revPBE run on rutile GeO2 (P42/mnm), (100) surface, 6.7 Å film finished: electron affinity = 6.04 eV
DFT-HSE06 run on 4H-SnS2 (P63mc), 2D sheet, 2 ML finished: calculated band gap = 2.26 eV; vs expt.: bulk SnS2 (4-layer polytype, P63mc): band gap = 2.22 eV (optical absorption)